Calculated properties

At the DFT-r2SCAN level, Sr2Ni3RhGe4 (space group P-4m2) shows a V/N of 18 Å^3/atom.

According to r2SCAN+U+rVV10 shifted to the HSE06 gap, Na3In3VCl8 (space group R-3m) has a static refractive index n(0) of 1.91, a high-frequency relative permittivity of 3.65, a n at 589 nm of 1.99, a long-wavelength refractive-index anisotropy of 0.039, a birefringence Δn at 589 nm of 0.020 and a photon energy at which the direct absorption coefficient reaches 1 μm⁻¹ of 2.86 eV.

According to r2SCAN+rVV10, C15H10ClNOS2 (space group P-1) has a valence-band separation E$_{v1}$ − E$_{v2}$ of 0.00 eV.

As measured, Mg2TiO4 (Fd-3m) has a density of 3.52 g/cm³ (293 K). As measured, Mg2TiO4 (alloy, Fd-3m) has a bulk modulus of 175 GPa (synchrotron XRD in diamond-anvil cell to 14.9 GPa). At the DFT-r2SCAN level, inverse spinel magnesium orthotitanate (space group Imma) shows a shear modulus of elasticity of 79.2 GPa, an elastic modulus of 204 GPa, a Poisson ratio of 0.29, a density of 3.56 g/cm^3, a B of 160 GPa and a universal anisotropy factor A$_U$ of 0.84.